First-principles data

MN12-SX run on AgBiOSe (space group P4/nmm), -3% biaxial strain in the (110) plane finished: theoretical E_gap = 1.1 eV [lab value: unstrained AgBiOSe (P4/nmm): band gap 0.96 eV (powder, optical characterization)]
rev-vdW-DF2 run on InTe (space group R3m) finished: cell volume per atom = 36 Å³/atom [lab value: InTe (Fm-3m): volume 29.22 Å³/atom (diffraction)]
hybrid DFT (HSE06) run on La2PdIrIn4 (space group Amm2) finished: formation energy per atom = -0.8 eV atom⁻¹
r2SCAN+rVV10 run on CaPtCu2 (space group R3m) finished: formation energy per atom = -0.3 eV atom⁻¹
hybrid DFT (HSE06) run on SrNiF6 (space group R-3m), at 8 GPa finished: cell volume per atom = 11 Å³/atom [lab value: SrNiF6 (R-3m) at ambient pressure: volume 12.02 Å³/atom (diffraction)]
HISS run on Sc3BC3 (space group P4/mmm) finished: cell volume per atom = 12 Å³/atom
MACE-MPA-0 (machine-learned potential) run on Ga6N2P3As (space group P3m1), +3% biaxial strain in the (0001) plane (remark: without LO-TO splitting) finished: highest phonon wavenumber at q = 0 (without LO–TO splitting) = 513 1/cm
hybrid DFT (HSE06) run on MgYInSiO6 (space group R3) finished: formation energy per atom = -2.7 eV atom⁻¹
HISS run on ScZrN2 (space group P4/mmm), -1.5% uniaxial strain along [110], other dimensions held (remark: without LO-TO splitting) finished: highest phonon wavenumber at q = 0 (without LO–TO splitting) = 577 1/cm
hybrid DFT (HSE06) run on Rb2YH5 (space group I4mm) finished: electron band mass = 1.68 m0
hybrid DFT (HSE06) run on V3Nb5 (space group P4/mmm) finished: lowest zone-center optical phonon frequency (negative if imaginary) = -55.37 1/cm
HLE17 run on GaAl2P3 (space group Imm2) finished: theoretical Eg^dir = 3.007 eV